Crystal; Space group; System; Functional; V/N [Å^3/atom]; experimental value
rhombohedral Si3C; R3m, #160; at 20 GPa; GGA-PBEsol; 12; -
orthorhombic cerium monosilicide; Pnma, #62; -; GGA-PBE; 23; volume = 24.42 Å³/atom (diffraction)
Al2PAs; R3m; -0.5% biaxial strain in the (0001) plane; GGA-PBEsol; 21; -
orthorhombic HoCr6Al6; Immm, #71; -; GGA-PBE; 15; -